Simulation summary

We ran GGA-PBEsol on Sc4Rh4TeS3 in P-43m and found that its shear modulus (Hill average) is 39.11 GPa, its Young's modulus (Hill average) is 106.6 GPa, its highest zone-centre vibration of the computed cell is 296.6 cm⁻¹, its energy of mixing from ScRhTe and ScRhS in the F-43m structure is 40.37 meV/atom, its Poisson's ratio (Hill average) is 0.363 and its longitudinal speed of sound in a polycrystal is 5.329 km/s.
When MgHg4Te5 in R3m is calculated with PET-MAD-S 1.6 (machine-learned potential), the shear modulus (Hill average) is 9.51 GPa, the Young's modulus (Hill average) is 26.32 GPa, the elastic constant C11 is 55.21 GPa, the elastic constant C12 is 31.03 GPa, the elastic constant C13 is 26.45 GPa and the elastic constant C33 is 60.56 GPa.
When InBiTe2 in C2/m is calculated with MACE-MPA-0 (machine-learned potential), the shear modulus (Hill average) is 6.81 GPa, the Young's modulus (Hill average) is 18.77 GPa, the highest zone-centre vibration of the computed cell is 132.5 cm⁻¹, the Poisson's ratio (Hill average) is 0.379, the longitudinal speed of sound in a polycrystal is 2.364 km/s and the transverse speed of sound in a polycrystal is 1.045 km/s.
We ran PET-OMAD-S (machine-learned potential) on RbCl in R3m and found that its shear modulus (Hill average) is 7.07 GPa, its Young's modulus (Hill average) is 18.43 GPa, its energy relative to the rocksalt structure is 25.07 meV/atom, its Poisson's ratio (Hill average) is 0.303, its longitudinal speed of sound in a polycrystal is 2.951 km/s and its transverse speed of sound in a polycrystal is 1.569 km/s. When RbCl (Fm-3m) is measured, the shear modulus is 7.8 GPa, the Young's modulus is 19 GPa (polycrystal, 298 K), the Poisson's ratio is 0.297 (isotropic average of measured elastic constants) and the longitudinal speed of sound is 3.077 km/s (isotropic speed). When RbCl (rock salt, Fm-3m) is measured, the transverse speed of sound is 1.653 km/s (300 K, Hill average of single-crystal elastic constants, ultrasonic pulse).
We ran DFT-LDA on As2 Ba1 Ca1 in P-6m2 and found that its shear modulus (Hill average) is 25.96 GPa, its Young's modulus (Hill average) is 65.80 GPa, its elastic constant C11 is 79.03 GPa, its elastic constant C12 is 37.53 GPa, its elastic constant C13 is 27.81 GPa and its elastic constant C33 is 80.00 GPa.
We ran PET-OMat-S (machine-learned potential) on As1 Be1 Li1 in P63/mmc and found that its shear modulus (Hill average) is 34.15 GPa, its Young's modulus (Hill average) is 83.43 GPa, its elastic constant C11 is 184.0 GPa, its elastic constant C12 is 45.66 GPa, its elastic constant C13 is 17.53 GPa and its elastic constant C33 is 41.01 GPa.
We ran PET-OMAD-S (machine-learned potential) on B4 Sc1 Ti1 in P6/mmm ((1,1) superlattice) and found that its shear modulus (Hill average) is 210.9 GPa, its Young's modulus (Hill average) is 469.3 GPa, its elastic constant C11 is 541.7 GPa, its elastic constant C12 is 39.71 GPa, its elastic constant C13 is 77.70 GPa and its elastic constant C33 is 363.1 GPa.
We ran GGA-PBEsol on B1 In2 P3 in I-4m2 and found that its shear modulus (Hill average) is 40.27 GPa, its Young's modulus (Hill average) is 104.5 GPa, its elastic constant C11 is 141.0 GPa, its elastic constant C12 is 39.89 GPa and its elastic constant C13 is 65.17 GPa.
When Li2 P1 Rb1 Se4 in I-42m is calculated with PET-OMat-S (machine-learned potential), the shear modulus (Hill average) is 11.61 GPa, the Young's modulus (Hill average) is 29.77 GPa, the elastic constant C11 is 41.09 GPa, the elastic constant C12 is 23.73 GPa, the elastic constant C13 is 14.11 GPa and the elastic constant C33 is 27.49 GPa.
When In2Ga5P7 in R3m is calculated with MACE-MPA-0+D3(BJ) (machine-learned potential), the shear modulus (Hill average) is 36.67 GPa, the Young's modulus (Hill average) is 95.10 GPa, the elastic constant C11 is 132.9 GPa, the elastic constant C12 is 52.92 GPa, the elastic constant C13 is 46.31 GPa and the elastic constant C33 is 144.5 GPa.
When C1 Ge1 Sn10 in P3m1 is calculated with PET-OMat-S (machine-learned potential), the shear modulus (Hill average) is 18.11 GPa, the Young's modulus (Hill average) is 47.13 GPa, the elastic constant C11 is 61.81 GPa, the elastic constant C12 is 29.60 GPa, the elastic constant C13 is 23.13 GPa and the elastic constant C33 is 81.20 GPa.
When Al2 La1 Si2 Y1 in P-3m1 is calculated with PET-OMAD-S (machine-learned potential), the shear modulus (Hill average) is 50.47 GPa, the Young's modulus (Hill average) is 124.8 GPa, the elastic constant C11 is 155.4 GPa, the elastic constant C12 is 70.13 GPa, the elastic constant C13 is 39.88 GPa and the elastic constant C33 is 116.2 GPa.
We ran PET-OMAD-S (machine-learned potential) on calcium chloride in Fm-3m and found that its shear modulus (Hill average) is 14.71 GPa, its Young's modulus (Hill average) is 39.58 GPa, its energy relative to the Pnnm structure is 24.63 meV/atom, its Poisson's ratio (Hill average) is 0.345, its longitudinal speed of sound in a polycrystal is 4.949 km/s and its transverse speed of sound in a polycrystal is 2.408 km/s.
When CsCl-type iron monosilicide (at 6 gigapascals) is calculated with PET-OMAD-S (machine-learned potential), the shear modulus (Hill average) is 138.5 GPa, the Young's modulus (Hill average) is 354.7 GPa, the elastic constant C11 is 424.3 GPa, the elastic constant C12 is 191.9 GPa, the elastic constant C44 is 155.7 GPa and the Poisson's ratio (Hill average) is 0.281. In experiments on FeSi (P213) at ambient pressure, the shear modulus is 116.5 GPa (ultrasonic interferometry with synchrotron X-rays) and the Young's modulus is 310 GPa.
We ran PET-MAD-S 1.6 (machine-learned potential) on Zr6Ti4AgPd in I4/mmm and found that its shear modulus (Hill average) is 30.00 GPa, its Young's modulus (Hill average) is 80.95 GPa, its elastic constant C11 is 116.7 GPa, its elastic constant C12 is 71.52 GPa, its elastic constant C13 is 81.29 GPa and its elastic constant C33 is 104.0 GPa.
When Cd2 La2 N1 Sb2 in I4/mmm is calculated with PET-OMAD-S (machine-learned potential), the shear modulus (Hill average) is 14.51 GPa, the Young's modulus (Hill average) is 40.46 GPa, the elastic constant C11 is 87.62 GPa, the elastic constant C12 is 58.60 GPa, the elastic constant C13 is 35.97 GPa and the elastic constant C33 is 137.5 GPa.
We ran GGA-PBEsol on Ge3 Si2 Sn1 in I-4m2 and found that its shear modulus (Hill average) is 46.21 GPa, its Young's modulus (Hill average) is 113.6 GPa, its elastic constant C11 is 139.3 GPa, its elastic constant C12 is 22.62 GPa, its elastic constant C13 is 46.96 GPa and its elastic constant C33 is 116.4 GPa.
When V2WSi6 in C222 is calculated with PET-MAD-S 1.6 (machine-learned potential), the shear modulus (Hill average) is 158.0 GPa, the Young's modulus (Hill average) is 369.0 GPa, the Poisson's ratio (Hill average) is 0.168, the longitudinal speed of sound in a polycrystal is 7.739 km/s, the transverse speed of sound in a polycrystal is 4.890 km/s and the elastic Debye temperature is 686.9 K.
When NaCaBN2 in I-4m2 is calculated with GGA-PBEsol, the shear modulus (Hill average) is 9.80 GPa, the Young's modulus (Hill average) is 27.81 GPa, the elastic constant C11 is 82.10 GPa, the elastic constant C12 is 55.61 GPa and the elastic constant C13 is 43.58 GPa.
When Cd4 Se2 Sn1 Te3 in R3m is calculated with PET-MAD-S 1.6 (machine-learned potential), the shear modulus (Hill average) is 24.06 GPa, the Young's modulus (Hill average) is 62.58 GPa, the Poisson's ratio (Hill average) is 0.300, the longitudinal speed of sound in a polycrystal is 3.497 km/s, the transverse speed of sound in a polycrystal is 1.869 km/s and the elastic Debye temperature is 207.8 K.
We ran PET-OMat-S (machine-learned potential) on Bi1 Li2 Na1 in R3m and found that its shear modulus (Hill average) is 11.51 GPa, its Young's modulus (Hill average) is 27.58 GPa, its elastic constant C11 is 53.73 GPa, its elastic constant C12 is 10.05 GPa, its elastic constant C13 is 2.08 GPa and its elastic constant C33 is 19.83 GPa.
We ran AM05 on CsMgAgS2 in Cmme and found that its shear modulus (Hill average) is 10.11 GPa, its Young's modulus (Hill average) is 26.23 GPa, its Poisson's ratio (Hill average) is 0.297, its longitudinal speed of sound in a polycrystal is 2.956 km/s and its transverse speed of sound in a polycrystal is 1.589 km/s.
We ran GGA-PBEsol on Br1 Cl5 Mn1 Rb2 in I4mm and found that its shear modulus (Hill average) is 7.48 GPa, its Young's modulus (Hill average) is 18.94 GPa, its elastic constant C11 is 24.63 GPa, its elastic constant C12 is 6.35 GPa, its elastic constant C13 is 9.85 GPa and its elastic constant C33 is 20.00 GPa.
When C6 Nb1 Ta2 Ti3 in P-3m1 is calculated with PET-OMAD-S (machine-learned potential), the shear modulus (Hill average) is 159.7 GPa, the Young's modulus (Hill average) is 396.9 GPa, the elastic constant C11 is 464.4 GPa, the elastic constant C12 is 138.6 GPa, the elastic constant C13 is 170.8 GPa and the elastic constant C33 is 427.3 GPa.
We ran PET-MAD-S 1.6 (machine-learned potential) on MgCuGaSe3 in Cm and found that its shear modulus (Hill average) is 22.88 GPa, its Young's modulus (Hill average) is 60.59 GPa, its Poisson's ratio (Hill average) is 0.324, its longitudinal speed of sound in a polycrystal is 4.336 km/s, its transverse speed of sound in a polycrystal is 2.213 km/s and its elastic Debye temperature is 258.2 K.
We ran optPBE-vdW on As4 Ga2 In3 Sb1 in R3m and found that its shear modulus (Hill average) is 25.36 GPa, its Young's modulus (Hill average) is 64.30 GPa, its elastic constant C11 is 83.30 GPa, its elastic constant C12 is 27.82 GPa, its elastic constant C13 is 24.82 GPa and its elastic constant C33 is 94.38 GPa.
When antimony triselenide in P21/m is calculated with GGA-PBEsol, the shear modulus (Hill average) is 9.66 GPa, the Young's modulus (Hill average) is 25.80 GPa, the Poisson's ratio (Hill average) is 0.335, the longitudinal speed of sound in a polycrystal is 2.635 km/s, the transverse speed of sound in a polycrystal is 1.312 km/s and the elastic Debye temperature is 143.6 K. As measured, Sb2Se3 (Pnma) has a Debye temperature of 240 K (80 K).
When Hg4 Se1 Te3 in I-42m is calculated with GGA-PBEsol, the shear modulus (Hill average) is 14.11 GPa, the Young's modulus (Hill average) is 38.26 GPa, the elastic constant C11 is 54.73 GPa, the elastic constant C12 is 38.93 GPa, the elastic constant C13 is 38.92 GPa and the elastic constant C33 is 54.51 GPa.
We ran PET-OMat-S (machine-learned potential) on Ge1 Hg2 P4 Sn1 in I-4 and found that its shear modulus (Hill average) is 29.82 GPa, its Young's modulus (Hill average) is 76.50 GPa, its elastic constant C11 is 85.95 GPa, its elastic constant C12 is 44.93 GPa, its elastic constant C13 is 46.16 GPa and its elastic constant C33 is 81.15 GPa.
When thallous nitrate in R3m is calculated with MACE-MPA-0 (machine-learned potential) (remark: doubtful: it relaxed to a cell whose proportions differ from the given one's by over 8%), the shear modulus (Hill average) is 5.86 GPa, the Young's modulus (Hill average) is 15.98 GPa, the elastic constant C11 is 35.97 GPa, the elastic constant C12 is 20.52 GPa, the elastic constant C13 is 15.13 GPa and the elastic constant C33 is 18.83 GPa.
When Au1 Ba1 Sr3 Zn1 in Pmm2 is calculated with MACE-MPA-0 (machine-learned potential), the shear modulus (Hill average) is 7.34 GPa, the Young's modulus (Hill average) is 19.69 GPa, the highest zone-centre vibration of the computed cell is 111.7 cm⁻¹, the Poisson's ratio (Hill average) is 0.340, the longitudinal speed of sound in a polycrystal is 2.583 km/s and the transverse speed of sound in a polycrystal is 1.271 km/s.
When Ba2HgO2Br2 in C2/m is calculated with SevenNet-l3i5+D3(BJ) (machine-learned potential), the shear modulus (Hill average) is 14.38 GPa, the Young's modulus (Hill average) is 38.24 GPa, the Poisson's ratio (Hill average) is 0.330, the longitudinal speed of sound in a polycrystal is 3.098 km/s, the transverse speed of sound in a polycrystal is 1.560 km/s and the elastic Debye temperature is 174.1 K.